{"compound": "hexagonal BiSrLi", "space_group": "P6₃/mmc", "method": "DD-RSH-CAM", "theoretical bandgap [eV]": 1.0}
{"compound": "monoclinic ordered In₀.₅Al₀.₂₅Ga₀.₂₅P₀.₇₅As₀.₂₅", "space_group": "Cm", "system": "-1% equibiaxial strain in (010)", "method": "TASK", "theoretical bandgap [eV]": 2.0}
{"compound": "trigonal NaScTe₂", "space_group": "P3̄m1", "method": "B1WC", "theoretical bandgap [eV]": 1.5, "lab value": "NaScTe2 (R-3m): band gap = 1.2 eV (powder, optical absorption)"}
{"compound": "rhombohedral Sc₃YC₂", "space_group": "R3̄m", "method": "HSE12s", "theoretical bandgap [eV]": 0.0}
{"compound": "orthorhombic SnCdPAs", "space_group": "I2₁2₁2₁", "system": "(100) plane strained biaxially by +2%, remaining dimensions unchanged", "method": "r²SCAN", "theoretical bandgap [eV]": 0.2}
{"compound": "monoclinic ordered CdSnAs₀.₅Sb₁.₅", "space_group": "C2", "system": "+1.5% uniaxial deformation along [100]", "method": "HSE06", "remark": "doubtful: the k-points may have missed a band edge, or a crossing of bands", "theoretical bandgap [eV]": 0.2}
{"compound": "rhombohedral InCdPS", "space_group": "R3m", "method": "PBE0", "theoretical bandgap [eV]": 2.1}
{"compound": "rhombohedral Bi₂BaTe₄", "space_group": "R3̄m", "method": "HSE12", "theoretical bandgap [eV]": 1.2}
{"compound": "orthorhombic CuKSe", "space_group": "Cmcm", "system": "at the lattice parameters of KCuS", "method": "HSE06", "theoretical bandgap [eV]": 2.7}
{"compound": "GaMoO4F", "space_group": "P4/nmm", "method": "GW (G0W0@HSE06)", "theoretical bandgap [eV]": 5.9}
{"compound": "trigonal Ga₃In₃As₄Sb₂", "space_group": "P3m1", "method": "r²SCAN+D3(BJ)-ATM+SOC", "theoretical bandgap [eV]": 0.0}
{"compound": "rhombohedral Al₄Ni", "space_group": "R3̄m", "method": "HISS", "theoretical bandgap [eV]": 0.0}
{"compound": "Hf2SiN", "space_group": "Immm", "method": "PBEsol+SOC", "theoretical bandgap [eV]": 0.0}
{"compound": "NiAu3", "space_group": "P4/mmm", "system": "-1.5% biaxial strain in the (001) plane", "method": "HSE06", "theoretical bandgap [eV]": 0.0}
{"compound": "orthorhombic Ir₃V₂", "space_group": "Immm", "system": "at 12 gigapascals", "method": "PBEsol", "theoretical bandgap [eV]": 0.0}
{"compound": "Ni3Ag2Bi", "space_group": "P-6m2", "method": "HISS", "theoretical bandgap [eV]": 0.0}